DFT results

Q: What does GGA-PBE give for CsCl-type ZrRu?
A: The volume per atom is 17.6 Å³/atom.
As measured, it has a volume of 17.16 Å³/atom (diffraction).

Q: What does MACE-MPA-0 (machine-learned potential) give for NbCo₂Ga (P4/mmm)?
A: The volume per atom is 13.2 Å³/atom.
When NbCo2Ga (Fm-3m) is measured, the volume is 13.17 Å³/atom (diffraction).

Task: estimate the Tersoff (force field) result for wurtzite ZnO (+0.75% (0001) biaxial strain).
Answer: volume per atom 11.9 Å³/atom
Measurements on unstrained ZnO (P63mc) find a volume of 11.90 Å³/atom (293 K, diffraction).

Task: estimate the GGA-PBEsol result for BaZnSbF (P4/nmm).
Answer: volume per atom 23.3 Å³/atom
In experiments on BaZnSbF (P4/nmm), the volume is 24.08 Å³/atom (293 K, diffraction).